Computed values

As measured, ThBi2 (C38 (Cu2Sb type), P4/nmm) at ambient pressure has a = 4.495, c = 9.308 Å.
Task: estimate the r2SCAN result for ThBi2 (space group P4/nmm) (under 4 GPa).
Answer: lattice parameter a 4.477 Å, lattice parameter c 9.152 Å, density ρ 11.77 g/cc, mean nearest-neighbour (NN) spacing 3.227 Å, shortest Th nearest-neighbour distance 3.257 Å and maximum first-shell bond length around thorium 3.394 Å

Experiment gives unstrained Na3Sb (α, P63/mmc) a band gap of 1.1 eV.
Task: estimate the HSEsol result for sodium antimonide (space group Fm-3m) (lattice parameters set to Na3As values).
Answer: computed band gap E_g 1.5 eV

Task: estimate the PET-OMat-S (machine-learned potential) result for LuCoMnO4 (space group R3m).
Answer: Voigt–Reuss–Hill shear modulus 56.44 GPa, Hill-averaged Young's modulus 150.4 GPa, c11 225.3 GPa, c12 127.2 GPa, c13 106.6 GPa and c33 218.6 GPa

Task: estimate the PBEsol result for PbCdSSe (space group R3m).
Answer: volume 24 Å^3/atom

Task: estimate the PBEsol result for ordered Hf0.5Zr0.25Ti0.25O2 (space group Pmm2).
Answer: computed band gap E_g 2.3 eV

Measurements on Th2Fe17 (R-3m) find a = 8.573, c = 12.472 Å (powder, X-ray diffraction).
Task: estimate the PBEsol result for Th2Fe17 (space group R-3m).
Answer: density ρ 9.722 g/cc, mean nearest-neighbour (NN) spacing 2.437 Å, lattice parameter a 8.276 Å, lattice parameter c 12.21 Å and average Fe-site bond length (first coordination sphere) 2.494 Å

Q: What does PBEsol give for K2TeCl3I3 (space group R3m)?
A: The computed band gap E_g is 1.8 eV.

Q: What does LDA give for WMoS2Se2 (space group P-6m2) (-1.5% biaxial strain in the (0001) plane)?
A: The volume is 18 Å^3/atom.

Q: What does PBE give for PtNi4Zn5 (space group C2/m) (+3% uniaxial strain along [100])?
A: The volume is 13 Å^3/atom.

Measurements on unstrained GaAs (sphalerite, F-43m) find a band gap of 1.43 eV (at Γ).
Task: estimate the GW (G0W0 from PBE) result for zinc blende gallium(III) arsenide (-1% (001) biaxial strain).
Answer: computed band gap E_g 0.9 eV

Q: What does LAK give for ordered TiSi0.5Ge0.5 (space group C2/m)?
A: The density of states within about 0.2 eV of the Fermi energy is 0.513 states/eV per atom and the average electron speed at the Fermi level is 3.648 10⁵ m/s.

In experiments on PtAl (cubic chiral B20 (FeSi type), P213), the band gap is 0 eV (metallic, no gap).
Task: estimate the r2SCAN result for PtAl (space group P-6m2).
Answer: computed band gap E_g 0.0 eV

Task: estimate the r2SCAN result for Al3As2Sb (space group P3m1) (+1% biaxial strain in the (0001) plane).
Answer: effective mass of electrons 0.21 m₀

Q: What does PBEsol give for GaAlNP (space group Pmm2) (+2% biaxial strain in the (001) plane)?
A: The volume is 15 Å^3/atom.

Task: estimate the vdW-DF-C09 result for Hf5AlSiC3 (space group R3m).
Answer: density of states within about 0.2 eV of the Fermi energy 0.310 states/eV per atom

Task: estimate the rSCAN result for ordered Al0.25Ga0.75N (space group P3m1) (remark: doubtful: it includes the strain energy of another functional's geometry).
Answer: formation energy from the elements -0.9 eV atom⁻¹